crystal  space group  system  theory  remark  net magnetic moment [μB per atom]  experiment
Fe2CoPd9  P4/mmm  +4.5% shear strain between [001] and [100]  optPBE-vdW  -  0.95  -
TiCo2P2  I4/mmm  on the lattice of ZrCo2P2  PBEsol  -  0.21  -
Zn5Mn2Sb  I4mm  -  HSE06  not the ground state  0.00  -
MnCo2Ir2ZnGa2  P4mm  -  r2SCAN  -  0.66  -
Co4In3Ni3  P3m1  on the lattice of Co4Pd3Ni3  PBEsol  -  0.72  -
Mn2HgC  R-3m  -  optB86b-vdW  -  1.13  -
Fe2CoGe  P4/mmm  -  optPBE-vdW  -  1.30  Fe2CoGe (F-43m): saturation moment per atom 1.25 μB (polycrystal, 5 K, SQUID magnetometry at 5 T)
Cs2RuCl5Br  I4mm  +0.75% uniaxial strain along [100]  PBEsol  -  0.22  -
TiMnAs  P-62m  -  r2SCAN  doubtful  0.76  -
Mg2MoInO6  R3  +1% biaxial strain in the (0001) plane  r2SCAN  -  0.10  -
RbCo2Se2  I4/mmm  on the lattice of CsCo2Se2  r2SCAN  -  1.00  -
CoFe  Pmma  -  PBEsol  not the ground state  0.47  CoFe (Pm-3m): saturation moment per atom 2.42 μB (ordered alloy)
Ti2FeIr2CoAl2  P-4m2  -  r2SCAN  -  0.12  -
AgCrRh2  P4/mmm  on the lattice of MgCrRh2  WC  -  0.39  -
Mn3S2Se  P6_3mc  -  r²SCAN+SOC  -  2.50  -
CrSn4C5  P3m1  -  r²SCAN+rVV10  -  0.20  -